{"formula": "Heusler LiPd2Ge", "sg": "Fm-3m", "xc": "PBE+D3", "volume [Å³ per atom]": 13.4}
{"formula": "α-Ti", "sg": "P63/mmc", "xc": "rVV10", "volume [Å³ per atom]": 17.4, "measured": "volume = 17.66 Å³/atom (diffraction)"}
{"formula": "SrSeO4", "sg": "P21/c", "xc": "r2SCANh", "volume [Å³ per atom]": 14.5, "measured": "volume = 14.52 Å³/atom (diffraction)"}
{"formula": "lanthanum orthoferrite perovskite", "sg": "Pnma, No. 62", "xc": "r2SCAN+D4", "volume [Å³ per atom]": 12.1, "measured": "volume = 12.11 Å³/atom (diffraction)"}
{"formula": "BiTl2P2S7", "sg": "C2/c, No. 15", "xc": "HSEsol", "volume [Å³ per atom]": 25.6, "measured": "volume = 25.30 Å³/atom (175 K, diffraction)"}
{"formula": "montebrasite (LiAlPO5H)", "xc": "PBE", "volume [Å³ per atom]": 9.3, "measured": "volume = 8.90 Å³/atom (diffraction)"}
{"formula": "orthorhombic silicon phosphide", "xc": "HSEsol", "volume [Å³ per atom]": 20.8, "measured": "volume = 20.64 Å³/atom (293 K, diffraction)"}
{"formula": "tetraindium tritelluride", "sg": "Pnnm, No. 58", "xc": "B3LYP", "remark": "it relaxed far from the starting structure", "volume [Å³ per atom]": 37.6, "measured": "volume = 31.62 Å³/atom (diffraction)"}
{"formula": "C40 vanadium disilicide", "xc": "r2SCAN+D3", "volume [Å³ per atom]": 12.3, "measured": "volume = 12.82 Å³/atom (diffraction)"}
{"formula": "LaAu2Ge2", "sg": "I4/mmm", "xc": "B3LYP", "volume [Å³ per atom]": 22.2}
{"formula": "SnGa4Se7", "sg": "Pc, No. 7", "xc": "r²SCAN", "volume [Å³ per atom]": 27.1, "measured": "volume = 26.25 Å³/atom (293 K, diffraction)"}
{"formula": "barium chromate", "sg": "Pnma, No. 62", "xc": "r2SCAN+rVV10", "volume [Å³ per atom]": 15.1, "measured": "volume = 15.38 Å³/atom (diffraction)"}